Calculated properties

Hf$_{4}$TiSnSi$_{2}$O$_{16}$ [P-4m2] / PBE / formation energy -2.94 eV per atom
indium gallium aluminum phosphide In$_{2}$Ga$_{2}$AlP$_{5}$ [Cm], neutral point defect Cu$_{\mathrm{i}}$, 30-atom supercell, elemental reference states / PBEsol / formation energy 1.80 eV
chalcopyrite AgAlTe$_{2}$, point defect Ge$_{\mathrm{Al}}$, 1/10 substitution / PBE0 (remark: doubtful) / calculated widest gap near the Fermi level 1.103 eV; vs measured: undoped AgAlTe2 (chalcopyrite, I-42d): band gap 2.35 eV
cobalt hafnium silicide Co$_{2}$HfSi$_{2}$ [I4/mmm], (100) slab, 5.6 Å thick layer / WC (remark: doubtful: it includes the strain energy of another functional's geometry) / surface energy 2.95 J/m²
ScInN2 [C2/m], neutral Sc vacancy, 32-atom cell / PBEsol (remark: doubtful: the moment doesn't fit the electron count, so bands are partly filled on this k-mesh) / calculated widest gap near the Fermi level 1.661 eV / calculated gap between filled and empty levels 0.000 eV
SnSiO$_{4}$ [C222$_{1}$] / PBEsol / electron effective mass 0.58 electron masses
magnesium cadmium zinc oxide MgCdZn$_{6}$O$_{8}$ [Pm] / SevenNet-0 (machine-learned potential) / shear modulus (Hill average) 36.03 GPa / Young's modulus (Hill average) 98.62 GPa / highest zone-centre vibration of the computed cell 541.5 cm⁻¹ / energy of mixing from MgZn3O4 and CdZn3O4 in the Pm structure 3.807 meV/atom / Poisson's ratio (Hill average) 0.368 / longitudinal speed of sound in a polycrystal 5.724 km/s
platinum nickel silicide Pt$_{3}$NiSi$_{4}$ [Pm], point defect Sb$_{\mathrm{Si}}$ (next to 2 Ni, 4 Pt and 2 Si), 6.25% Sb substitution / PBEsol / density of states within about 0.4 eV of the Fermi level 0.293 states/eV per atom
MgSn$_{3}$PbSe$_{3}$Te$_{2}$ [Cm] / PBE (remark: doubtful: the gap is so narrow that the bands may be inverted) / hole mass (harmonic mean over directions) 0.127 m_e
Sn4As3 [R-3m], neutral As vacancy (site 1 of 2), 28-atom cell, Sn-rich / optB88-vdW (remark: doubtful: it includes the strain energy of another functional's geometry) / formation energy 0.89 eV
HfSnSSe$_{3}$ [P3m1], point defect Sb$_{\mathrm{Se}}$ (site 1 of 3), 1/12 substitution / LDA (remark: doubtful: the moment doesn't fit the electron count, so bands are partly filled on this k-mesh) / calculated gap between filled and empty levels 0.000 eV
hafnium zirconium titanium nitride HfZr$_{2}$Ti$_{3}$N$_{6}$ [P3m1], point defect O$_{\mathrm{N}}$ (site 2 of 6), 16.7% O substitution / PBEsol / density of states within about 0.4 eV of the Fermi level 0.383 states/eV per atom
Co-Ni-Cu compound CoNiCu [Imm2] / PW91 / magnetic moment 0.74 μB per atom
TaTi3Si4 [Pmmm], W substituting for Ta, 1 in 4 / r2SCAN / substitution energy 0.73 eV
Sn$_{4}$S$_{3}$Se$_{2}$Te$_{3}$ [Pm], point defect Br$_{\mathrm{Se}}$ (site 1 of 2), 1/4 substitution / rVV10 / density of states within about 0.4 eV of the Fermi level 0.297 states/eV per atom
Ta2O5 [Cmmm], (010) surface, 13.0 Å film / r2SCAN / ionization energy 5.87 eV
Ga$_{2}$Te$_{2}$Se [Cc] / PBE / electron effective mass 0.15 electron masses
tungsten molybdenum silicide WMo$_{2}$Si$_{6}$ [C222], (001) slab, 13.2 Å thick layer / PBE / work function 4.18 eV
titanium silicide TiSi, slab model of the (010) surface, slab thickness of about 8 Å / SCAN / work function 3.60 eV
MoSSe [Cm], nanosheet, 2-layer-thick film / PBE+D3(BJ) (remark: doubtful) / ionization energy 4.77 eV
SiGe$_{2}$N$_{4}$ [Fd-3m] / PBEsol / formation energy -0.38 eV per atom
Ti$_{3}$CN$_{2}$ [P-3m1] / optB88-vdW (remark: doubtful: it includes the strain energy of another functional's geometry) / formation energy -1.70 eV per atom
AgBiPI [R3m], (11-20) surface, 4.1 Å film / PBEsol / electron affinity 3.83 eV
Ag$_{2}$Ga$_{2}$TeSe$_{3}$ [Fmm2], point defect Zn$_{\mathrm{Ga}}$, 1/8 substitution / PBEsol / calculated gap between filled and empty levels 0.000 eV
Ru2CoAl3 [Cmmm], neutral Al vacancy (14-fold site), 24-atom cell / r2SCAN+rVV10 (remark: doubtful) / density of states within about 0.4 eV of the Fermi level 0.777 states/eV per atom
TaNbAl6 [P4/mmm], neutral Nb vacancy, 32-atom cell / PBEsol / density of states within about 0.4 eV of the Fermi level 0.255 states/eV per atom
SnCSi$_{6}$ [R3m] / PBE / lattice constant a 7.529 Å / lattice constant c 9.346 Å
Bi$_{3}$SbTe$_{6}$, nanosheet / HSE06 / calculated widest gap near the Fermi level 1.221 eV / calculated gap between filled and empty levels 1.221 eV
tungsten rhenium sulfide WReS$_{4}$ [C2/m], nanosheet, 1 layer thick / LDA / density of states within about 0.2 eV of the Fermi level 0.547 states/eV per atom
Rb-Au-Sn compound Rb$_{4}$Au$_{7}$Sn$_{2}$ [R-3m], point defect Ba$_{\mathrm{Rb}}$ (17-fold site), 1/8 substitution / PBE / density of states within about 0.4 eV of the Fermi level 0.300 states/eV per atom
Ca$_{3}$NP [Pnma] / PBEsol / volume 20.3 Å³ per atom; vs measured: Ca3NP (Pm-3m): volume 21.16 Å³/atom (diffraction)
GeSc$_{2}$SeTe$_{3}$ [Imm2], (010) slab, 8.7 Å thick layer / PET-MAD-S 1.6 (machine-learned potential) / surface energy 0.29 J/m²